With r2SCAN, we obtain for Ca2HfS4 (Pbam) an energy above hull (E_hull) of 24 meV per atom, a cohesive energy of 5.35 eV/atom, a calculated density of 4.05 g/cm3 and a spin-orbit-corrected formation energy per atom of -2.160 eV/atom.
Calculations on triclinic ordered Hf0.875Ti0.125O2 (No. 1) with r2SCAN yield a Pugh's ductility index (B/G) of 1.56, a longitudinal wave velocity of 5.49 km/s, a transverse elastic wave velocity v_t of 3.23 km/s, an average sound velocity of 3.58 km/s, a Debye temperature θ_D of 479 K and a lower limit of lattice thermal conductivity of 1.3 W/mK.
Calculations on C14 CdCu2 with r2SCAN yield a width of the hyperbolic region of 0.00 eV and an average imaginary part of the interband relative permittivity (800–2500 nm) of 42.
With r2SCAN, we obtain for orthorhombic In3La2Zn5 (No. 72) an average Bader volume of La of 24.6 Å³, an average Bader volume of Zn of 19.0 Å³ and an average Bader volume of In of 25.3 Å³.
Calculations on EuNi2P2 (I4/mmm) with r2SCAN yield a largest spin magnetic moment in an atom-centered sphere of 6.63 μ_B.
Calculations on La2Ni3RuGa4 (P-4m2) with r2SCAN yield a cell volume per atom of 17.6 Å^3/atom.
With r2SCAN+U, we obtain for triclinic CoNb3O24P6 (No. 1) a Co-site V_zz of 21.2 ×10²¹ V/m², an EFG asymmetry (Co) of 0.18, a Co NQCC (absolute value) of 215 MHz and a maximum cobalt nuclear quadrupole resonance (NQR) frequency of 45.9 MHz.
With HSE06, we obtain for monoclinic CoInTe3Ti (No. 11) a calculated smallest direct gap of 0.39 eV and a calculated band gap in the presence of spin-orbit coupling of 0.26 eV.
With r2SCAN+rVV10, we obtain for tetragonal Br4RbSnTl (No. 107) an electron effective mass m* of 0.27 m₀.
Calculations on triclinic iron(II) titanate (No. 1) with r2SCAN+U yield a K_0 of 185 GPa. Measurements on FeTiO3 (R-3) find a bulk modulus of 181 GPa (powder, synchrotron X-ray diffraction in a multi-anvil press).
Calculations on Ce5Y2O13 (R3m) with r2SCAN yield an electron DOS mass m_de of 13 m₀, an effective DOS N_c (T = 300 K) of 1.2e+21 cm⁻³, an energy distance from the lowest conduction band to the next of 0.01 eV, an effective mass (holes) of 7.2 m₀, a hole density-of-states effective mass of 17 m₀ and a 300 K effective density of valence-band states N_V of 1.8e+21 cm⁻³.
With r2SCAN, we obtain for hexagonal AsCHfTa (No. 187) an interband imaginary permittivity ε″ at 0.5 eV of 54, an interband imaginary permittivity ε″ at 0.75 eV of 42, an interband imaginary permittivity ε″ at 1 eV of 41, an interband imaginary permittivity ε″ at 1.25 eV of 36, an interband imaginary permittivity ε″ at 1.5 eV of 30 and an interband imaginary permittivity ε″ at 2 eV of 20.
Calculations on orthorhombic Ag2CdSe2SiTe2 (No. 42) with HSE06 yield a calculated band-gap energy of 0.93 eV.
With HSE06, we obtain for rhombohedral Os3Si2V2 (No. 160) a calculated band-gap energy of 0.68 eV.
With r2SCAN+rVV10, we obtain for tetragonal BrCl5PtTl2 (No. 107) a Tl-site V_zz of -2.66 ×10²¹ V/m², an EFG asymmetry (Tl) of 0.11, a Br-site V_zz of 55.0 ×10²¹ V/m², an EFG asymmetry (Br) of 0.00, a Br NQCC (absolute value) of 410 MHz and a maximum bromine nuclear quadrupole resonance (NQR) frequency of 205 MHz.
Calculations on K2FeF4 (I4/mmm) with r2SCAN+U yield an average Bader volume of K of 19.5 Å³, an average Bader volume of Fe of 9.2 Å³ and an average Bader volume of F of 15.6 Å³.
With r2SCAN, we obtain for monoclinic Co4Ti2Zr3 (No. 12) a Zr 4d orbital occupancy per atom of 3.1, a normalized first moment of the occupied Zr 4d projected density of states about E_F of -2.10 eV, a Ti 3d orbital occupancy per atom of 2.9, a normalized first moment of the occupied Ti 3d projected density of states about E_F of -2.02 eV, a Co 3d orbital occupancy per atom of 7.9 and a normalized first moment of the occupied Co 3d projected density of states about E_F of -1.99 eV.
With r2SCAN, we obtain for cubic ReSTe (No. 216) a Re 5d orbital occupancy per atom of 5.7, a band center ε_5d − E_VBM of occupied Re states of -4.08 eV, a Te 5s orbital occupancy per atom of 1.8, a band center ε_5s − E_VBM of occupied Te states of -12.01 eV, a Te 5p orbital occupancy per atom of 4.2 and a band center ε_5p − E_VBM of occupied Te states of -3.64 eV.
Calculations on orthorhombic B3H12RbSr (No. 33) with r2SCAN yield an electron effective mass along c of 0.67 m₀, an electron effective mass along b of 1.1 m₀ and a m_e*[100] of 1.2 m₀.
Calculations on monoclinic Ge2N2Sr3 (No. 11) with r2SCAN yield an average Bader charge of Sr of 1.42 e, an average Bader charge of Ge of -0.34 e and an average Bader charge of N of -1.79 e.
With r2SCAN, we obtain for orthorhombic Fe5P3Y (No. 62) a minimum Fe–P interatomic distance of 2.27 angstrom and a minimum Y–P interatomic distance of 2.82 angstrom.
With HSE06, we obtain for triclinic MgO18Sr6W4 (No. 1) a maximum absolute site-projected moment within W spheres of 0.35 μ_B.
Calculations on SrPd8P2 (C2/m) with r2SCAN yield a stiffness coefficient c44 of 64.2 GPa, a stiffness coefficient c55 of 57.7 GPa, a stiffness coefficient c66 of 47.3 GPa, a stiffness coefficient c15 of 4.7 GPa, a stiffness coefficient c25 of -3.1 GPa and a stiffness coefficient c35 of 24.3 GPa.
Calculations on Ta4VS8 (P63/mmc) with r2SCAN yield a Fermi-level density of states of 0.32 per eV per atom.